* orthoferrite SmFeO3 (space group #62): BLYP formation enthalpy -2.5 eV/atom; vs experiment: formation enthalpy = -2.834 eV/atom (compiled experimental thermochemistry)
* Ba2B6O9(OH)4 (space group #4): HSE06+D3 formation enthalpy -2.4 eV/atom
* Hg2SO4 (space group #13): r²SCAN0 formation enthalpy -1.1 eV/atom; vs experiment: formation enthalpy = -743.09 kJ/mol (298 K)
* half-Heusler MnPtSn: r²SCAN, corrected for spin-orbit coupling formation enthalpy -0.5 eV/atom